First-principles data

compound	symmetry	system	functional	remark	result	experiment
ordered NbMo0.5W0.5Se4	Pm	-	rev-vdW-DF2	-	near-Fermi-level density of states (DOS, window half-width ≈ 0.4 eV) 0.427 states/eV per atom	-
Y2C3N6	C2/m	-	r²SCAN	-	a-axis length 14.30 Å; unit cell dimension b 3.779 Å; c 5.220 Å	-
TiBiAl2O6	R3	Zr substituting for Ti, 1 in 4	HSE06	-	near-Fermi-level density of states (DOS, window half-width ≈ 0.4 eV) 0.008 states/eV per atom; total spin magnetic moment of the cell 4 μB; maximum atom-resolved spin moment 0.784 μB	-
Mg3Y3Rh2Zn	P-62m	(10-10) surface, 12.8 Å film	SOGGA	doubtful	near-Fermi-level density of states (DOS, window half-width ≈ 0.2 eV) 0.788 states/eV per atom	-
Pt6Cu5Sb(001)	Immm	17.8 Å film	HSE03	-	near-Fermi-level density of states (DOS, window half-width ≈ 0.2 eV) 0.343 states/eV per atom	-
K2HOBr(100)	P21/m	6.3 Å film	HISS+SOC	doubtful: it includes the strain energy of another functional's geometry	surface formation energy 0.20 J/m²	-
SrBiAsO5	P-1	Cl dopant on an O site (ClO) (site 5 of 5), 1 in 30	TPSSh	-	theoretical E_gap (HOMO-LUMO) 1.592 eV; total spin magnetic moment of the cell 1 μB; maximum atom-resolved spin moment 0.255 μB	-
Ta2Fe3Co	P63/mmc	(10-10) surface, 12.2 Å film	HSE06	-	work function 4.21 eV	-
ordered Mg0.125Cd0.5Hg0.375S	P3m1	Zn dopant on a Hg site (ZnHg) (site 3 of 3), 1 in 9	HSE06	-	substitutional energy -1.37 eV	-
Y3Ir2Pd	C2/m	Ni dopant on a Pd site (NiPd), 1 in 4	TM	-	near-Fermi-level density of states (DOS, window half-width ≈ 0.4 eV) 0.473 states/eV per atom	-
Li4ZnN2	R-3m	(11-20) surface, 9.0 Å film	PBEsol	-	valence band maximum below the vacuum level 3.94 eV	-
Li3SbNi2O6	C2/m	-	SevenNet-0 (machine-learned potential)	-	cell volume per atom 9.7 A^3/atom	volume = 9.40 Å³/atom (298 K, diffraction)
NiSbO2	C2221	neutral O-site vacancy (VO), 32-atom cell, from the pure elements	r²SCAN	-	ΔE_f 2.96 eV	-
β-HgS	-	Pd dopant on a Hg site (PdHg), 1 in 16	OFR2	doubtful: it includes the strain energy of another functional's geometry	substitutional energy 1.04 eV	-
BeCd3S4(100)	I-42m	14.0 Å film	r2SCAN+rVV10	-	CBM depth below vacuum 5.36 eV	-
Nb2Co7	-	(001) film, about 12 Å thick, with Cu for the outermost Co	HSE12s	-	magnetic moment 0.95 Bohr magnetons per atom	-